Computed values

Measurements on VPt2 (Immm) find a volume of 14.39 Å³/atom (diffraction).
Task: estimate the B3LYP result for MoPt2-type VPt2.
Answer: volume 15 Å3/atom

Task: estimate the PBE0 result for cubic RbBH4 (space group F-43m).
Answer: calculated E_gap 8.1 eV

As measured, SbTeI (C2/m) has a volume of 34.63 Å³/atom (diffraction).
Q: What does PBEsol give for SbTeI (space group C2/m)?
A: The volume is 34 Å3/atom.

Q: What does HSE06+D3 give for CsCdAuS2 (space group Cmme)?
A: The calculated min. direct gap is 3.25 eV.

When CsSc(SeO3)2 (Pnma) is measured, the optical gap is 5.2 eV (298 K, UV-vis diffuse reflectance).
Q: What does G₀W₀@r²SCAN, plus r²SCAN's shift by spin-orbit coupling give for CsSc(SeO3)2 (space group Pnma) (on the r2SCAN structure)?
A: The calculated E_gap is 7.2 eV.

Q: What does HSEsol give for RhSb3 (space group Im-3)?
A: The calculated E_gap is 0.2 eV.

Measurements on GaSb (F-43m) find a Debye temperature of 266 K (zincblende, 300 K).
Task: estimate the HSE06+D3 result for zinc blende GaSb (space group F-43m).
Answer: Debye temperature (ΘD) 279 K

As measured, BeS (F-43m) has a band gap of 5.5 eV.
Q: What does G₀W₀@PBE give for B3 BeS (on the r2SCAN structure)?
A: The calculated E_gap is 4.7 eV.

Task: estimate the r²SCANh result for Tl2O (space group R-3m).
Answer: calculated E_gap 1.3 eV

Task: estimate the r²SCAN0 result for brownmillerite-type Sr2Co2O5 (space group Ima2).
Answer: isotropic shear modulus 59.1 GPa, polycrystalline elastic modulus E 153 GPa, isotropic Poisson's ratio 0.295, c11 194 GPa, c12 102 GPa and c13 84.1 GPa

In experiments on Ca2MgSi2O7 (P-421m), the bulk modulus is 93.5 GPa (powder, synchrotron X-ray diffraction).
Task: estimate the BLYP result for åkermanite (Ca2MgSi2O7).
Answer: bulk modulus K 81 GPa

Experimentally, Be4B (P4/nmm) has a shear modulus of 135 GPa (ceramic, contains BeO and BeB2 impurities, some porosity) and a Poisson's ratio of 0.094 (ceramic, 1.5% voids).
Q: What does SCAN give for Be4B (space group P4/nmm)?
A: The isotropic shear modulus is 156 GPa, the polycrystalline elastic modulus E is 341 GPa, the isotropic Poisson's ratio is 0.0947, the c11 is 382 GPa, the c12 is -12.9 GPa and the c13 is 52.3 GPa.

Q: What does B3LYP give for M-fergusonite SmNbO4?
A: The clamped-ion dielectric permittivity ε(∞) is 4.05.

Q: What does MS2 give for Cr2GeC MAX phase?
A: The formation energy from the elements is 0.0 eV per atom.

In the lab, Li2EuGeS4 (I-42m) shows a = 6.545, c = 7.696 Å (tetragonal, 173 K).
Q: What does PBE give for Li2EuGeS4 (space group I-42m)?
A: The length of lattice vector a is 6.557 Å and the cell length c is 7.737 Å.

As measured, Tl3VS4 (I-43m) has an optical gap of 1.8 eV (optical transmittance edge).
Q: What does G₀W₀@HSE06 give for Tl3VS4 (space group I-43m) (on the r2SCAN+rVV10 structure)?
A: The calculated min. direct gap is 2.98 eV.

In the lab, Cs2MgSn3Se8 (P212121) shows a volume of 33.29 Å³/atom (293 K, diffraction).
Q: What does optB88-vdW give for Cs2MgSn3Se8 (space group P2_12_12_1)?
A: The volume is 34 Å3/atom.

Experiment gives FeAl (Pm-3m) a bulk modulus of 138 GPa (298 K, isothermal).
Q: What does r2SCAN give for FeAl (space group Pm-3m)?
A: The bulk modulus K is 109 GPa.

As measured, MnMoO4 (C2/m) has a formation enthalpy of -1190 kJ/mol, or -2.06 eV/atom (298 K, thermochemical tables).
Task: estimate the r2SCAN result for α-MnMoO4 (space group C2/m).
Answer: formation energy from the elements -2.1 eV per atom

In the lab, AlP (F-43m) shows a zone-centre LO phonon of 61.9 meV, or 499 cm⁻¹.
Q: What does revPBE+D3 give for cubic AlP?
A: The highest zone-center phonon frequency with LO-TO splitting is 508 cm^-1 and the LO phonon frequency at Γ is 508 cm^-1.

In experiments on Bi12GeO20 (I23), the C44 is 24.9 GPa (cubic, single crystal, 298 K).
Q: What does vdW-DF2 give for sillenite Bi12GeO20?
A: The c33 is 99.4 GPa, the c44 is 20.8 GPa and the c66 is 20.8 GPa.

Q: What does LAK give for ilmenite FeTiO3 (space group R-3)?
A: The calculated E_gap is 0.1 eV.

In the lab, Co2TiSn (Fm-3m) shows an ordered moment of 1.03 μB (for Co, Moment per Co).
Q: What does RPBE give for full-Heusler Co2TiSn?
A: The Co spin moment is 1.10 μB and the Ti spin moment is 0.09 μB.

Q: What does LDA give for orthorhombic Cr7C3?
A: The Cr spin moment is 0.00 μB.

Experimentally, Mn3O4 (I41/amd) has a saturation moment per atom of 0.264 μB (body-centred tetragonal).
Q: What does vdW-DF-cx give for hausmannite (Mn3O4) (remark: in its own antiferromagnetic order)?
A: The net magnetic moment μ is 0.0 μB per atom.

Task: estimate the AM05 result for Li3NiCoMnO6 (space group C2) (remark: in its own antiferromagnetic order).
Answer: net magnetic moment μ 0.0 μB per atom

In the lab, Al2O3 (R-3c) shows a bulk modulus of 253 GPa (corundum, adiabatic).
Q: What does PBEsol, Reuss's bound at 300 K, on the crystal relaxed again in that give for alpha-Al2O3 (space group R-3c)?
A: The bulk modulus K is 232 GPa.

Measurements on NdAlO3 (R-3c) find a formation enthalpy of -1794.1 kJ/mol (perovskite, 298 K).
Task: estimate the PBEsol result for NdAlO3 perovskite (space group R-3c).
Answer: formation energy from the elements -3.3 eV per atom

Q: What does PBE+D3 give for CaZn2 (space group Imma)?
A: The bulk modulus K is 51 GPa.

Q: What does LDA give for α-CoI2?
A: The Co spin moment is 0.83 μB.

Experimentally, CuCl (F-43m) has a zone-centre LO phonon of 26 meV (bulk value).
Q: What does r²SCANh give for zinc blende CuCl?
A: The highest zone-center phonon frequency with LO-TO splitting is 200 cm^-1 and the LO phonon frequency at Γ is 200 cm^-1.

When Fe3P (I-4) is measured, a = 9.11, c = 4.458 Å (D0_e).
Task: estimate the r2SCAN result for schreibersite (Fe3P).
Answer: length of lattice vector a 9.109 Å and cell length c 4.372 Å